First-principles data

Formula & Symmetry & Functional & V/N [Å3/atom] & experiment \\
\hline
FePt2Ni & Pmmm & PET-OMat-S (machine-learned potential) & 13.2 & - \\
CuO & P42/mmc & PET-MAD-S 1.6 (machine-learned potential) & 10.7 & CuO (C2/c): volume = 9.85 Å³/atom (diffraction) \\
TiMoCo & Ima2 & GGA-PBEsol & 13.7 & - \\
ordered Hg$_{0.5}$Zn$_{0.25}$Cd$_{0.25}$Te & I$\bar{4}$2m, No. 121 & Stillinger-Weber (force field) & 32.4 & - \\